Simulation summary

At the EAM (force field) level, hexagonal Al2NiAgTi2 [No. 187] (remark: without LO-TO splitting) shows a highest-frequency Γ mode without LO–TO splitting of 292 cm^-1.
At the DFT (LDA) level, orthorhombic copper(II) selenide [No. 59] (remark: without LO-TO splitting) shows a highest-frequency Γ mode without LO–TO splitting of 258 cm^-1. In the lab, CuSe (hexagonal CuSe, P63/mmc) shows a highest zone-centre phonon of 262 cm⁻¹ (powder, micro-Raman spectroscopy).
According to DFT-r2SCAN, cubic AlNiMoTi [No. 216] (remark: without LO-TO splitting) has a highest-frequency Γ mode without LO–TO splitting of 324 cm^-1.
According to DFT-PBEsol, cubic InZnCoZr [No. 216] (remark: without LO-TO splitting) has a highest-frequency Γ mode without LO–TO splitting of 215 cm^-1.
At the DFT-r2SCAN level, rhombohedral ordered In0.4Al0.6N [No. 160] (P = 20 GPa) (remark: without LO-TO splitting) shows a highest-frequency Γ mode without LO–TO splitting of 944 cm^-1.
At the DFT-HSE06 level, tetragonal In4CuNi [No. 123] (P = 1.5 GPa) (remark: without LO-TO splitting) shows a highest-frequency Γ mode without LO–TO splitting of 194 cm^-1.
According to DFT-PBEsol, trigonal PtRbO6Br [No. 149] (with the lattice vectors of RbPtO6I) (remark: without LO-TO splitting) has a highest-frequency Γ mode without LO–TO splitting of 661 cm^-1.
At the DFT-PBEsol level, cubic CdO2 [Pa-3] (remark: without LO-TO splitting) shows a highest-frequency Γ mode without LO–TO splitting of 862 cm^-1.
According to DFT-r2SCAN, monoclinic AgBSe2 [No. 9] (P = 4 GPa) (remark: without LO-TO splitting) has a highest-frequency Γ mode without LO–TO splitting of 823 cm^-1.
At the DFT-PBEsol level, orthorhombic Mo4W3Ta [No. 47] (+1.5% (100) biaxial strain) (remark: without LO-TO splitting) shows a highest-frequency Γ mode without LO–TO splitting of 251 cm^-1.
According to r2SCAN+D3(BJ), monoclinic BiGa2SbSe4Te2 [No. 8] (with the lattice vectors of In2BiSbSe4Te2) (remark: without LO-TO splitting) has a highest-frequency Γ mode without LO–TO splitting of 250 cm^-1.
According to DFT-r2SCAN, tetragonal sodium hydrosulfide [No. 87] (+2.4% (001) biaxial strain) (remark: without LO-TO splitting) has a highest-frequency Γ mode without LO–TO splitting of 2563 cm^-1.
According to DFT-PBEsol, trigonal AlMo3CN [No. 164] (remark: without LO-TO splitting) has a highest-frequency Γ mode without LO–TO splitting of 706 cm^-1.
At the DFT-PBEsol level, rhombohedral ordered Ga0.6Al0.4P0.4Sb0.6 [No. 160] (remark: without LO-TO splitting) shows a highest-frequency Γ mode without LO–TO splitting of 373 cm^-1.
According to DFT-r2SCAN, orthorhombic GaZn2Au6Hf3 [No. 71] (with the lattice vectors of Hf3Rh6Zn2Ga) (remark: without LO-TO splitting) has a highest-frequency Γ mode without LO–TO splitting of 211 cm^-1.
At the DFT-PBEsol level, tetragonal NiCoLaAs2 [No. 119] (under uniaxial strain of -1% in the [001] direction) (remark: without LO-TO splitting) shows a highest-frequency Γ mode without LO–TO splitting of 253 cm^-1.
According to DFT-HSE06, tetragonal AgPdLu2 [No. 123] (with the lattice vectors of Sc2PdAg) (remark: without LO-TO splitting) has a highest-frequency Γ mode without LO–TO splitting of 150 cm^-1.
According to PET-MAD-S 1.6 (machine-learned potential), monoclinic Pd3Pt6ScY2 [No. 12] (+0.75% (010) biaxial strain) (remark: without LO-TO splitting) has a highest-frequency Γ mode without LO–TO splitting of 210 cm^-1.
According to DFT-PBEsol, orthorhombic platinum diantimonide [No. 58] (remark: without LO-TO splitting) has a highest-frequency Γ mode without LO–TO splitting of 205 cm^-1. In experiments on PtSb2 (Pa-3), the highest zone-centre phonon is 202 cm⁻¹ (single crystal, 295 K, far-infrared reflectivity).
According to GFN1-xTB (tight binding), trigonal GeBi4Te7 [No. 164] ([1-100]–[0001] shear strain: +1.5%) (remark: without LO-TO splitting) has a highest-frequency Γ mode without LO–TO splitting of 194 cm^-1.
According to DFT-HSE06, FeAs2 [I4/mcm] (remark: without LO-TO splitting) has a highest-frequency Γ mode without LO–TO splitting of 266 cm^-1.
According to DFT-r2SCAN, cubic AuSrBaP [No. 216] (remark: without LO-TO splitting) has a highest-frequency Γ mode without LO–TO splitting of 146 cm^-1.
According to SevenNet-0+D3(BJ) (machine-learned potential), monoclinic Bi3SbO4F4 [No. 8] (remark: without LO-TO splitting) has a highest-frequency Γ mode without LO–TO splitting of 585 cm^-1.
At the HSE06+D3 level, cubic germanium tetrafluoride [No. 217] (P = 4 GPa) (remark: without LO-TO splitting) shows a highest-frequency Γ mode without LO–TO splitting of 766 cm^-1.